Computed values

Q: What does r2SCAN+SOC give for AlCaGaZn2 [I-4m2, tetragonal]?
A: The volume is 18.8 Å³ per atom.

Task: estimate the GGA-PBEsol result for CsH2KPt [R3m, rhombohedral].
Answer: volume 27.3 Å³ per atom

Q: What does PET-OMat-S (machine-learned potential) give for potassium zinc chloride [I4/mmm, tetragonal]?
A: The volume is 27.9 Å³ per atom.
Measurements on K2ZnCl4 (Pna21) find a volume of 28.60 Å³/atom (diffraction).

Task: estimate the HISS result for CTaTi3 [Pm-3m, cubic].
Answer: volume 14.8 Å³ per atom

Q: What does GGA-PBEsol give for boron subphosphide [R-3m, rhombohedral] (under an applied pressure of 5 GPa)?
A: The volume is 8.5 Å³ per atom.

Task: estimate the HSE result for lead polonide [F-43m, cubic].
Answer: volume 51.1 Å³ per atom
Experimentally, PbPo (Fm-3m) has a volume of 35.77 Å³/atom (diffraction).

Q: What does BEEF-vdW give for Al6CoGe2 [P-62m, hexagonal]?
A: The volume is 16.1 Å³ per atom.

Q: What does GGA-PBEsol give for WO3 [P-421m]?
A: The volume is 13.9 Å³ per atom.
In the lab, WO3 (P21/c) shows a volume of 13.22 Å³/atom (diffraction).

Q: What does GGA-PBEsol give for Al3CuLa [I4mm, tetragonal]?
A: The volume is 19.2 Å³ per atom.

Task: estimate the HSE result for AgIn2NiSb2 [F222, orthorhombic].
Answer: volume 21.2 Å³ per atom

Q: What does HSE give for Pd4Ti [I4/m, tetragonal]?
A: The volume is 14.9 Å³ per atom.

Task: estimate the PET-OMat-S (machine-learned potential) result for GeLaRh [P-6m2, hexagonal].
Answer: volume 22.8 Å³ per atom

Task: estimate the N12 result for AuBa2Pt [Amm2, orthorhombic] (under an applied pressure of 6 GPa).
Answer: volume 27.5 Å³ per atom

Task: estimate the HSE result for BiNaSrZn [F-43m, cubic].
Answer: volume 30.0 Å³ per atom

Task: estimate the HSEsol result for GeRhSi2Sr [I4mm, tetragonal].
Answer: volume 18.1 Å³ per atom

Task: estimate the r²SCAN result for cubic double perovskite strontium aluminum tantalate (under an applied pressure of 10 GPa).
Answer: volume 11.3 Å³ per atom